First-principles data

We ran GGA-PBEsol on Ni₂La₂Mg (P4/mbm, No. 127) and found that its D(E) averaged from about 0.4 eV below to about 0.4 eV above EF is 0.725 states/eV per atom.

We ran SevenNet-0 (machine-learned potential) on AlWN₂ (P3m1, No. 156) and found that its mean atomic volume is 12 Å3/atom.

We ran LDA on a neutral missing Mo atom (v_Mo) (site 1 of 2) in beta′-MoO₃ (P2₁/c, No. 14) (32-atom cell, Mo-rich) (remark: doubtful: it includes the strain energy of another functional's geometry) and found that its defect formation energy is 10.8 eV.

We ran PBE+D3(BJ) on a nanosheet of HfSSe (P-3m1, No. 164) (4 layers) and found that its mean nearest-neighbour (NN) spacing is 2.584 Å, its geometric thickness (center to center of the outermost atoms) is 20.79 Å and its mean interlayer d-spacing is 5.889 Å.

When In5P4As (Imm2) is calculated with RPBE, the harmonic mean of the directional hole effective masses is 0.104 m_0.

When the (11-20) surface of Ga₂NP (P3m1, No. 156) (3.6 Å film) is calculated with CHGNet 0.3.0 (machine-learned potential), the E_surf is 0.3 J/m².

We ran MACE-MPA-0 (machine-learned potential) on Cr₆Ti₂CN₃ (C2, No. 5) and found that its transverse elastic wave velocity in the polycrystal is 3.425 km s⁻¹ and its elastic-constant Debye temperature TD is 525.2 K.

When ordered SrTe₀.₂₅S₀.₇₅ (Pm-3m, No. 221) is calculated with GGA-PBEsol, the mean electronic dielectric constant ε∞ is 5.226, the isotropically averaged refractive index n(λ → ∞) is 2.286 and the optical birefringence (extraordinary minus ordinary) is 0.000.

When a nanosheet of SnHfS₂Te₂ is calculated with GGA-PBEsol, the D(E) averaged from about 0.4 eV below to about 0.4 eV above EF is 0.225 states/eV per atom.

When a neutral Pt-on-Ni antisite (Pt_Ni) (site 3 of 3) in PtNi₃Si₄ (Pm, No. 6) (32-atom cell) is calculated with r²SCAN, the avg. 1NN radial relaxation around the defect (+ outward, − inward) is 0.067 Å and the maximum host-atom displacement is 0.136 Å.

When a nanosheet of ordered SnSe₀.₅S₀.₅Te is calculated with PBE+D3(BJ), the D(E) averaged from about 0.4 eV below to about 0.4 eV above EF is 0.287 states/eV per atom and the enthalpy of mixing from the two-dimensional end members SnSeTe and SnSTe of the same structure type is 1.128 meV per atom.

We ran HSE06@PBE on Na₂GeO₃ (Cmc2₁, No. 36) and found that its calculated largest gap near EF is 4.842 eV and its calculated energy gap between occupied and unoccupied states is 4.842 eV.

We ran GGA-PBEsol on Te incorporated on the Cl sublattice (Te_Cl) (next to 1 Li) in InLiCs₂Cl₄ (P4mm, No. 99) (1 in 16) and found that its net spin magnetic moment per cell is 1 Bohr magnetons and its maximum spin magnetic moment on a single atom is 0.347 Bohr magnetons.

When the (11-20) surface of GeS (R3m, No. 160) (9.4 Å film) is calculated with HSE06@PBE, the electron affinity (EA) is 3.8 eV. Experimentally, GeS (Pnma) has an electron affinity of 4.11 eV (photoemission ionisation energy minus band gap).

When a substitutional Cu dopant (Cu_Pt) in Pt (1 in 27) is calculated with GGA-PBE, the substitutional energy is -0.5 eV.

We ran LDA on InSiGeNbO₈ (I-4m2, No. 119) and found that its average electron effective mass is 1.35 m_0.